Computed values

Calculations on ordered Al0.5Ga0.5Te (Cm, no. 8) with PET-OMat-S+D3(BJ) (machine-learned potential) yield a lowest optical phonon at the zone centre (negative if imaginary) of 37.91 cm⁻¹.
With r²SCAN+D3(BJ)-ATM, we obtain for BeZn3Te4 (P-4m2) (+2.4% biaxial strain in the (100) plane) a mean electronic relative permittivity of 7.632 and a long-wavelength refractive index (mean over directions) of 2.763.
Calculations on NbPt3 (Pm-3m, no. 221) with DFT (r2SCAN) yield a lattice constant a of 3.974 Å, a density of 17.95 g/cm³, a mean distance to the nearest neighbour of 2.810 Å, a shortest distance from Nb to its first shell of neighbours of 2.810 Å and a longest distance from Nb to its first shell of neighbours of 2.810 Å.
With rev-vdW-DF2, we obtain for nickel trialuminide (NiAl3) (Pmmm, no. 47) a density of states within about 0.2 eV of the Fermi level of 0.419 states/eV per atom.
In experiments on unstrained Sr2Sb2O2S3 (P21/c), the band gap is 2.44 eV (powder, diffuse reflectance). Calculations on Sr2Sb2O2S3 (C2/m, no. 12) ((001) biaxial strain, ε = +2.4%) with DD-RSH-CAM yield a theoretical smallest direct gap of 1.770 eV.
With DFT (r2SCAN), we obtain for LuPdCuSn (F-43m) (remark: without LO-TO splitting) a highest zone-center phonon frequency of 141 cm⁻¹.
Calculations on Cd6S5Se (R3m, no. 160) with rev-vdW-DF2 (remark: doubtful: it includes the strain energy of another functional's geometry) yield a formation energy of -0.72 eV per atom.
Calculations on CoNiTe2O2 (P4mm, no. 99) with OFR2 yield a density of states within about 0.4 eV of the Fermi level of 0.581 states/eV per atom, a spin polarisation near the Fermi level of 12.81 % and a largest spin moment on one atom of 0.680 μB.
With PET-OMat-S (machine-learned potential), we obtain for Ti3In (P4/mmm, no. 123) a formation energy of -0.10 eV per atom.
With hybrid DFT (HSE06), we obtain for PdFeOTe (P4/nmm, no. 129) (-1% uniaxial strain parallel to [110]) (remark: doubtful: it relaxed to a cell whose proportions differ from the given one's by over 8%) a volume of 17.2 Å³ per atom.
With DFT (r2SCAN), we obtain for RhPtZnCd (Pmmm) (on the lattice of RhPtZnIn) a resistivity at 300 K of 8.0 μΩ cm.
Calculations on Ni4GaAl3 (P4/mmm) with DFT (LDA) yield a volume of 11.4 Å³ per atom.
With mBEEF, we obtain for Zn5S3Se2 (R3m) a theoretical smallest direct gap of 2.284 eV.
With hybrid DFT (HSE06), we obtain for V2Mn3 (I4/mmm, no. 139) (remark: doubtful: a missing or small moment may come from starting with too little spin, or none) a formation energy of 0.80 eV per atom.
Calculations on Lu3ScSe3O4 (Amm2, no. 38) with DFT (r2SCAN) yield a density of 7.912 g/cm³, a mean distance to the nearest neighbour of 2.286 Å, a lattice constant a of 8.177 Å, a lattice constant b of 3.712 Å, a lattice constant c of 12.04 Å and a mean distance from the Se site to its first shell of neighbours of 3.126 Å.
With DFT (r2SCAN), we obtain for ordered In0.75Ga0.25Te0.25S0.75 (Pm, no. 6) a volume of 26.2 Å³ per atom.